DFT results

| crystal | symmetry | case | functional | calculated widest gap near the Fermi level [eV] | calculated gap between filled and empty levels [eV] | measured |
|---|---|---|---|---|---|---|
| Cd6S5Se | #146 | zinc on the cadmium site (site 1 of 4), 1 of 12 replaced | DFT-HSE06 | 2.119 | 2.119 | - |
| tetradymite Bi2STe2 | - | selenium on the tellurium site, 1 of 14 replaced | HSE06+D3(BJ) | 0.550 | 0.550 | undoped Bi2STe2 (R-3m): band gap = 0.22 eV (polycrystal, from the Seebeck coefficient against temperature) |